First-principles data

| Crystal | Symmetry | Case | experiment | Theory | Remark | Result |
|---|---|---|---|---|---|---|
| TaPd | P4/mmm | - | - | DFT-LDA | - | V/N 15 A^3/atom |
| HfSnPt2S8 | P2/m | - | - | rVV10 | - | D(E) averaged from about 0.4 eV below to about 0.4 eV above E_F 0.200 states/eV per atom; G_VRH 26.38 GPa; Hill-averaged Young's modulus 66.60 GPa; Poisson's ratio (Voigt–Reuss–Hill average) 0.262 |
| VAg2 | C2/m | - | - | GGA-PBEsol | - | D(E) averaged from about 0.4 eV below to about 0.4 eV above E_F 0.684 states/eV per atom |
| C4H6O2Se2 | P-1 | at the lattice parameters of C4H6O2S2 | - | r²SCAN+D3(BJ) | doubtful | directionally averaged hole effective mass (harmonic mean) 2.482 m₀ |
| CoNi2Ag3Pt6 | Pm | - | - | GGA-PBEsol | - | mean first-shell distance at the Pt site 2.774 Å |
| AgAsSe | P21/m | - | - | SevenNet-0 (machine-learned potential) | doubtful: it relaxed to a cell whose proportions differ from the given one's by over 8% | bulk elastic modulus 46 GPa |
| rock salt cadmium(II) oxide | - | (001)-plane biaxial strain: -0.8% | unstrained CdO (Fm-3m): smallest direct gap 2.3 eV (approximate) | HSE | doubtful | theoretical lowest direct band-gap energy E_dir 2.184 eV |
| aluminum antimonide (AlSb) | Pa-3 | - | AlSb (F-43m): volume 28.86 Å³/atom (diffraction) | GGA-PBEsol | - | V/N 27 A^3/atom |
| Ge2N2O | Cmc21 | - | - | DFT-LDA | - | effective mass of electrons 0.32 m₀ |
| In2Sn2O5 | P-3m1 | on the lattice of In2Zn2O5 | - | rev-vdW-DF2 | - | theoretical E_gap 0.0 eV |
| Cd3Sn2SeTe4 | Imm2 | at the lattice parameters of Pb3Sn2SeTe4 | - | GGA-PBEsol | - | theoretical E_gap 0.0 eV |
| ReNbS4 | R3m | - | ReNbS4 (alloy, P-6m2): optical gap 1.03 eV (1 layer, FTIR absorption onset) | rev-vdW-DF2 | - | theoretical E_gap 0.0 eV |
| LuSeCl | Pmmn | - | - | r²SCAN+D3(BJ) | doubtful | directionally averaged hole effective mass (harmonic mean) 0.628 m₀ |
| Ba5Sb2OS | P4/mmm | - | - | MACE-MPA-0 (machine-learned potential) | - | E_f -1.6 eV atom⁻¹ |
| MnAgIn2Te4 | I-42m | (001)-plane biaxial strain: +3% | - | HSE | - | theoretical E_gap 0.0 eV |
| zinc cyanamide (ZnCN2) | P63/mmc | - | - | r²SCAN | - | density 4.116 g/cm^3; average nearest-neighbor distance 1.465 Å; lattice parameter a 3.239 Å; c-axis length 9.361 Å; average distance from the Zn site to its 6 nearest neighbors 2.176 Å |